Simulation summary

According to PBEsol+DMFT, BaCoSiO₆ [P312] (remark: not the ground state) has a calculated energy gap of 1.01 eV.

According to DFT (PBEsol), CoPt2Cu [Pmmm] has a calculated energy gap of 0.00 eV.

At the HSE06 hybrid DFT level, Al₃Ru₂ [P3̄m1] (cell parameters taken from Al₃Ni₂) shows a calculated energy gap of 0.00 eV.

At the HSE12s level, Sr3In2O5Se [P4/mmm] (on the lattice of Ba3In2O5Se) shows a calculated energy gap of 1.06 eV.

According to HSE06 hybrid DFT, Hf₂PdH₂ [I4/mmm] has a calculated energy gap of 0.00 eV.

According to HSE06 hybrid DFT, Ti₅Al₂ [C2/m] (external pressure of 3 GPa) has a calculated energy gap of 0.00 eV.

According to DFT-LDA, ScGe₂GaSeS₄ [Cm] has a calculated energy gap of 0.00 eV.

According to HISS, Cd8S2Te3Se3 [P1] has a calculated energy gap of 2.00 eV.

According to MS2, InAlPSb [R3m] has a calculated energy gap of 0.00 eV.

According to r2SCAN+rVV10, Zn₆SeSTe₄ [I222] has a calculated energy gap of 0.86 eV.

At the DD-r2SCANH level, ordered SnPbSTe₀.₅Se₀.₅ [Pm] shows a calculated energy gap of 1.11 eV.

According to HISS, Li₃SbS₄ [P4̄3m] has a calculated energy gap of 2.77 eV.

At the LC-ωPBE level, ZrRu₂Si [Fm3̄m] (uniaxial [001] strain of -3%, laterally clamped) shows a calculated energy gap of 4.90 eV.

At the DFT-LDA level, Be₄Se₃O [P4̄3m] shows a calculated energy gap of 1.49 eV.

At the DFT (PBEsol) level, Fr2Au6Se3S [Cm] shows a calculated energy gap of 1.64 eV.

At the DFT-LDA level, W₃PN₂ [R32] shows a calculated energy gap of 0.00 eV.

According to rMGGAC, Mg2Cd4S3Se3 [Cm] has a calculated energy gap of 1.61 eV.

According to HISS+SOC, SrCaNiGa [R3m] has a calculated energy gap of 0.00 eV.

According to r2SCAN meta-GGA, SrAuAs [Cmcm] has a calculated energy gap of 0.00 eV.

According to r2SCAN meta-GGA, ZnZr₃N₄ [I4/mmm] (cell parameters taken from MgZr₃N₄) has a calculated energy gap of 0.00 eV.

According to PBEsol0, ZrTi2Pt3Si3 [P3m1] (+1% biaxial strain in the (0001) plane) has a calculated energy gap of 2.36 eV.

At the HSE06 hybrid DFT level, Sc₂GeTe [R3m] shows a calculated energy gap of 0.00 eV.

At the HSE12s level, ordered HgGaS₁.₅Se₀.₅ [Cm] shows a calculated energy gap of 0.00 eV.

At the DFT-LDA level, CaIrRuSi₂ [I4̄m2] shows a calculated energy gap of 0.00 eV.

At the rSCAN level, Pt2SSe3 [Cm] (at 4 GPa) shows a calculated energy gap of 0.00 eV.

According to HSE06 hybrid DFT, In₃Al₃NP₅ [P3m1] (+1.5% [11̄00] uniaxial strain) has a calculated energy gap of 0.27 eV.

At the HSE06 hybrid DFT level, Cd₂ZnS₃ [P6₃mc] shows a calculated energy gap of 2.35 eV.

At the HSE06 hybrid DFT level, ordered Mg₀.₂₅Zn₀.₇₅Se₀.₅Te₀.₅ [P3m1] shows a calculated energy gap of 1.44 eV.

According to rVV10, CoBa2I6 [C2/m] (remark: doubtful: the gap is so narrow that the bands may be crossed or inverted) has a calculated energy gap of 0.13 eV.

According to HSE06 hybrid DFT, Sr2AgAuBi2 [Cm] has a calculated energy gap of 0.00 eV.

According to DSH, CuAlSe₂ [P6₃/mmc] has a calculated energy gap of 2.21 eV. When CuAlSe2 (I-42d) is measured, the band gap is 2.61 eV (diffuse reflectance).

At the HSEsol level, In₆NP₂As₃ [P3m1] shows a calculated energy gap of 0.00 eV.